Compound; Symmetry; Case; Theory; Remark; Result; measured
CNRuTa; R3m, No. 160; -; GGA-PBE; doubtful: the gap is so narrow that the bands may be crossed or inverted; calculated smallest direct gap 0.526 eV; -
CoNiPd₂; P-6m2, No. 187; in the Fe₂CoNi lattice; GGA-PBEsol; -; "mean Fermi velocity 3.412 10⁵ m/s; largest spin moment on one atom 1.752 μB; Drude plasma energy (mean over directions) 7.175 eV; Drude plasma energy (in the basal plane) 7.484 eV; Drude plasma energy (along c) 6.510 eV; resistivity times mean free path, ρλ (mean over directions) 5.070 10⁻¹⁶ Ω m²"; -
VWO5; I4mm; at 20 GPa; GGA-PBEsol; -; "lattice constant a 5.059 Å; lattice constant c 7.740 Å; density 5.278 g/cm³; mean distance to the nearest neighbour 1.743 Å; mean distance from the V site to its 5 nearest neighbours 1.755 Å"; -
CNNbW; P3m1, No. 156; -; LDA; -; density of states within about 0.2 eV of the Fermi level 0.147 states/eV per atom; -
Mg₄SeTe₃; P-4m2, No. 115; -; r²SCAN; -; volume 31.7 Å³/atom; -
Be₂PtRu; P4/mmm, No. 123; under an applied pressure of 2 GPa; GGA-PBE; -; "density of states within about 0.2 eV of the Fermi level 0.587 states/eV per atom; mean Fermi velocity 4.994 10⁵ m/s"; -
ilmenite-type magnesium titanate; -; -; PET-OMat-S (machine-learned potential); -; volume 10.5 Å³/atom; volume 10.26 Å³/atom (diffraction)
tungsten phosphide; P-6m2, No. 187; (0001) in-plane biaxial strain of +1.5%; GGA-PBE; -; lowest optical phonon at the zone centre (negative if imaginary) 375.4 cm⁻¹; -
InN₇Sc₄Y₂; R3m, No. 160; (11-20) in-plane biaxial strain of +2%; GGA-PBE; -; "energy relative to the unstrained cell 11.81 meV/atom; mean in-plane stress, positive in tension 7.379 GPa"; -
Cd2SSe; P-4m2; +1% uniaxial strain along [100]; Stillinger-Weber (force field); -; volume 26.4 Å³/atom; -
CoHSe₂; Cmcm, No. 63; in the HFeSe₂ lattice; GGA-PBEsol; -; density of states within about 0.2 eV of the Fermi level 0.379 states/eV per atom; -
Fe₂O₆RuSc; R3, No. 146; -; PET-OMat-S (machine-learned potential); -; volume 11.0 Å³/atom; -
AgAsH₄O₄; P2/m, No. 10; -; MACE-MPA-0+D3(BJ) (machine-learned potential); -; formation energy -0.88 eV/atom; -
AlGaN₂; P3m1, No. 156; -; LAK; -; volume 11.1 Å³/atom; -
O₆TiY₃; P-62m, No. 189; (0001) in-plane biaxial strain of +0.75%; r²SCAN; -; "density of states within about 0.2 eV of the Fermi level 0.393 states/eV per atom; spin polarisation near the Fermi level 79.58 %; largest spin moment on one atom 0.663 μB; energy relative to the unstrained cell 0.679 meV/atom; mean in-plane stress, positive in tension 1.214 GPa"; -
rock-salt BaS; Fm-3m; +1% biaxial strain in the (001) plane; SevenNet-l3i5 (machine-learned potential); -; "energy relative to the unstrained cell 1.785 meV/atom; mean in-plane stress, positive in tension 0.825 GPa"; -
B₂GaN₃; Imm2, No. 44; (001) in-plane biaxial strain of +1.6%; HSE06@PBE; -; calculated smallest direct gap 4.501 eV; -
sodium bismuth sulfide; I4₁/amd, No. 141; (001) in-plane biaxial strain of +3%; r²SCAN; -; mean electron effective mass 0.17 m_e; -
orthorhombic bismuth trifluoride; -; -; PET-OMAD-S (machine-learned potential); -; volume 13.3 Å³/atom; BiF3 (Fm-3m): volume 12.10 Å³/atom (295 K, diffraction)
N₂PbTi; P4/nmm, No. 129; -; r²SCAN; doubtful; mean electron effective mass 0.34 m_e; -
B₂NP; P-4m2, No. 115; -; PBE+D3; -; mean electron effective mass 0.29 m_e; -
Hf₂O₈SiW; Pm, No. 6; -; r²SCAN; doubtful: the gap is so narrow that the bands may be crossed or inverted; calculated smallest direct gap 0.338 eV; -
CoF₁₁Hf₂Na; C2/m, No. 12; -; PBE+U; -; "lattice constant a 9.158 Å; lattice constant b 6.769 Å; lattice constant c 7.783 Å; β of the conventional cell 115.8 °"; -
C15 Mo₂Zr; -; -; r²SCAN; -; density of states within about 0.2 eV of the Fermi level 0.517 states/eV per atom; -